Simulation summary

* NpCuPO (P4/nmm), +2.4% uniaxial strain along [001], other dimensions held: HSE06 magnetic moment per atom 0.8 μB per atom
* Fe₂TlTe₃ (Cmcm), udud magnetic order: r2SCAN magnetic moment per atom 0.0 μB per atom
* ilmenite NiTiO3 (R-3): r2SCAN magnetic moment per atom 0.0 μB per atom [measured: saturation moment per atom 0.446 μB (in a saturating field, 1.5 K, pulsed-field magnetisation)]
* VWS3Se (P3m1), at 6 GPa: rVV10 magnetic moment per atom 0.1 μB per atom